{"compound": "Na₃BN₂", "space_group": "P2₁/c", "system": "biaxial ε∥ = -1.6%, (100) plane", "method": "r2SCAN", "hole mass (harmonic mean over directions) [m_e]": 2.981}
{"compound": "KCl", "space_group": "F-43m", "method": "PBEsol+D3", "volume [Å³/atom]": 40.6, "expt.": "KCl (Fm-3m): volume = 31.08 Å³/atom (298 K, diffraction)"}
{"compound": "ordered Hf₀.₅Zr₀.₅Cl₄", "space_group": "P1̄", "system": "biaxial ε∥ = -3.6%, (100) plane", "method": "optB88-vdW", "calculated smallest direct gap [eV]": 3.361}
{"compound": "HgCdCl4", "system": "sheet", "method": "HSE06", "electron affinity [eV]": 4.39}
{"compound": "LiFePO₄", "space_group": "Pnma", "system": "ε_[100] = +0.5%, uniaxial", "method": "PET-OMat-S (machine-learned potential)", "remark": "not the ground state", "volume [Å³/atom]": 10.8, "expt.": "unstrained LiFePO4 (Pnma): volume = 10.41 Å³/atom (293 K, diffraction)"}
{"compound": "ordered Ba₀.₅Sr₀.₅TiO₃", "space_group": "Pm", "system": "biaxial ε∥ = -1.6%, (100) plane", "method": "PET-OMAD-S (machine-learned potential)", "energy relative to the unstrained cell [meV/atom]": 4.344, "mean in-plane stress, positive in tension [GPa]": -3.787}
{"compound": "Ta₃Si₅", "space_group": "P4/mmm", "system": "at 5 GPa", "method": "PBEsol", "volume [Å³/atom]": 14.5}
{"compound": "Zn₄InScO₇", "space_group": "P6₃/mmc", "system": "biaxial ε∥ = +3%, (0001) plane", "method": "r2SCAN", "strain normal to the (0001) plane [%]": -2.424}
{"compound": "CuAu-I Al₀.₅Ga₀.₅As", "method": "LDA", "remark": "doubtful", "static dielectric constant": 13.3}
{"compound": "SnPt₂S₆", "space_group": "P3̄1m", "method": "PBE+D3(BJ)", "lattice constant a [Å]": 6.205, "lattice constant c [Å]": 5.448, "density [g/cm³]": 6.410, "mean distance to the nearest neighbour [Å]": 2.415, "shortest distance from Sn to its first shell of neighbours [Å]": 2.558, "longest distance from Sn to its first shell of neighbours [Å]": 2.558}
{"compound": "1T-PtSe₂", "system": "at 2 GPa", "method": "PBE+D3(BJ)", "density of states within about 0.2 eV of the Fermi level [states/eV per atom]": 0.241}
{"compound": "ordered Sc₀.₆In₀.₄N", "space_group": "C2/m", "system": "+1% [001] uniaxial strain, lateral dimensions fixed", "method": "PBE", "remark": "doubtful: the differences between the cells may be largely numerical noise or rounding", "hole mass (harmonic mean over directions) [m_e]": 0.457}